thiogallate-type CdAl$_2$S$_4$, +2.4% (110) biaxial strain, out-of-plane dimension fixed; PET-MAD-S 1.6 (machine-learned potential); energy relative to the unstrained cell: 8.583 meV/atom; mean in-plane stress, positive in tension: 2.375 GPa
Nb$_3$Mo$_3$C$_4$ (P4mm), at 2.5 GPa; DFT-r2SCAN; change in volume: -0.888 %
pyrite-type GeO$_2$, with the lattice vectors of RuO$_2$; DFT-r2SCAN; bulk modulus: 176 GPa; vs experimental value: unstrained GeO2 (P42/mnm): bulk modulus = 247 GPa (powder, diamond-anvil X-ray diffraction)
ordered WS$_{1.5}$Se$_{0.5}$, nanosheet, in-plane strain: +2%, biaxial; PBE0@PBE; calculated smallest direct gap: 2.650 eV
B$_4$NPSb$_2$ (R3m); DFT-PBEsol; density: 5.123 g/cm³; mean distance to the nearest neighbour: 1.926 Å; lattice constant a: 3.373 Å; lattice constant c: 32.75 Å; mean distance from the B site to its first shell of neighbours: 2.039 Å
ordered Mg$_{0.5}$Zn$_{0.5}$O (Cmmm), biaxial ε$_∥$ = +0.8%, (001) plane; vdW-DF-cx+U; calculated band gap: 2.43 eV; vs experimental value: Mg0.5Zn0.5O (alloy, P63mc): band gap = 4.5 eV (film)
Ga5NSb4 (Imm2); DFT-PBE; density: 5.530 g/cm³; mean distance to the nearest neighbour: 2.413 Å; lattice constant a: 4.185 Å; lattice constant b: 21.06 Å; lattice constant c: 5.791 Å; mean distance from the N site to its 4 nearest neighbours: 2.148 Å
cubic BaTiO3 (Pm-3m); DFT-PBEsol; mean electronic relative permittivity: 6.844; long-wavelength refractive index (mean over directions): 2.616; birefringence (extraordinary less ordinary index): 0.000; vs experimental value: refractive index = 2.4 (cubic perovskite, single crystal, paraelectric phase); BaTiO3 (P4mm): electronic permittivity = 5.4, size of the birefringence = 0.056 (single crystal, at 546 nm, 298 K)